Computed values

formula & symmetry & system & theory & remark & result & expt. \\
\hline
Ba₂Ca₂SbBiSe & I4mm, no. 107 & - & PET-MAD-S 1.6 (machine-learned potential) & - & shear modulus (Hill average) 21.60 GPa; Young's modulus (Hill average) 53.69 GPa; elastic constant C11 88.05 GPa; elastic constant C12 7.02 GPa; elastic constant C13 10.52 GPa; elastic constant C33 80.80 GPa & - \\
Cu₉In₂Ge & I4/mmm, no. 139 & I4/mmm order with 67% unlike pairs & PET-OMat-S (machine-learned potential) & - & shear modulus (Hill average) 30.76 GPa; Young's modulus (Hill average) 84.48 GPa; highest zone-centre vibration of the computed cell 226.4 cm⁻¹; energy relative to the P4/mmm order 11.28 meV/atom; Poisson's ratio (Hill average) 0.373; longitudinal speed of sound in a polycrystal 4.168 km/s & - \\
In2Ga2SSe3 & Pm & - & HSE06+D3 & - & theoretical band gap 1.6 eV & - \\
Sc₂Y₂GaP₅ & R3̄m, no. 166 & - & PET-OMAD-S (machine-learned potential) & - & lowest optical phonon at the zone centre (negative if imaginary) 53.62 cm⁻¹ & - \\
C16H22O8 & P-1 & at 1 GPa & r2SCAN & - & theoretical smallest direct gap 2.904 eV & - \\
Zr3Ta5N6 & C2/m & on the lattice of Ta5Nb3N6 & r2SCAN & - & density of states within about 0.4 eV of the Fermi level 0.385 states/eV per atom; shear modulus (Hill average) 152.6 GPa; Young's modulus (Hill average) 399.7 GPa; Poisson's ratio (Hill average) 0.310; longitudinal speed of sound in a polycrystal 6.605 km/s; transverse speed of sound in a polycrystal 3.467 km/s & - \\
SnGeS₃ & - & freestanding sheet, +1% biaxial strain in its plane & HSE06@PBE & - & ionization energy 6.3 eV & - \\
PbSnSeTe & Pmm2, no. 25 & -1.2% biaxial strain in the (001) plane & PET-MAD-S 1.6 (machine-learned potential) & - & volume 31 Å³/atom & - \\
Ge₆SSe₄Te & Cm, no. 8 & at 1.5 GPa & TASK & - & theoretical band gap 0.6 eV & - \\
TeAsBr & P2₁/m, no. 11 & - & LDA & doubtful: it includes the strain energy of another functional's geometry & energy relative to the C2/m structure -8.30 meV/atom & - \\
L12 Fe₃Ge & - & - & PET-OMat-S (machine-learned potential) & - & volume 12 Å³/atom & Fe3Ge (P63/mmc): volume 12.21 Å³/atom (diffraction) \\
CdGd₃O & R3̄m, no. 166 & -3% uniaxial strain along [0001], other dimensions held & CHGNet 0.3.0 (machine-learned potential) & - & energy relative to the unstrained cell 6.474 meV/atom; uniaxial stress, positive in tension -2.960 GPa & - \\
MnB & Cmcm & - & PBEsol+SOC & - & net moment 0.8 μB/atom & saturation moment per atom 0.77 μB (10 K, vibrating-sample magnetometry) \\
Ni₉ZnP₂ & P4/mmm, no. 123 & - & PBEsol & - & elastic constant C33 307.8 GPa; elastic constant C44 108.9 GPa; Poisson's ratio (Hill average) 0.324; longitudinal speed of sound in a polycrystal 6.282 km/s; transverse speed of sound in a polycrystal 3.206 km/s; elastic Debye temperature 489.3 K & - \\
post-perovskite Fe2O3 & Cmcm & -2.4% biaxial strain in the (001) plane, other dimensions held & r2SCAN & - & net moment 1.9 μB/atom & unstrained Fe2O3 (γ, Fd-3m): saturation moment per atom 0.48 μB (per Fe8/3O4 formula unit) \\
Cs₄BeAsP & R3m, no. 160 & - & r²SCANh & - & theoretical smallest direct gap 1.990 eV & - \\
ZrSeTe & Cm, no. 8 & - & rev-vdW-DF2 & - & energy of formation -1.1 eV/atom & - \\
BaCuNiF₆ & C2, no. 5 & - & PBEsol+U & - & net moment 0.2 μB/atom & - \\
zinc metagermanate & R32, no. 155 & - & r²SCAN+rVV10 & - & energy of formation -1.8 eV/atom & - \\
NiAs-type niobium(II) sulfide & - & at 7.5 GPa & HSE12s & - & volume 15 Å³/atom & NbS (P63/mmc) at ambient pressure: volume 15.42 Å³/atom (diffraction) \\
CuAuSn₈ & C222, no. 21 & -0.8% biaxial strain in the (010) plane & r2SCAN & doubtful & density of states within about 0.2 eV of the Fermi level 0.408 states/eV per atom & - \\
YPo & P6₃/mmc, no. 194 & - & PBEsol & - & density of states within about 0.2 eV of the Fermi level 0.679 states/eV per atom; shear modulus (Hill average) 25.03 GPa; Young's modulus (Hill average) 65.65 GPa; elastic constant C11 81.45 GPa; elastic constant C12 39.79 GPa; elastic constant C13 47.37 GPa & - \\
CaI2 & Pnma & - & r2SCAN & - & transverse speed of sound in a polycrystal 1.366 km/s; elastic Debye temperature 129.8 K & - \\
SrCu₂GeSe₄ & I4̄2m, no. 121 & - & TM & - & energy of formation -0.6 eV/atom & - \\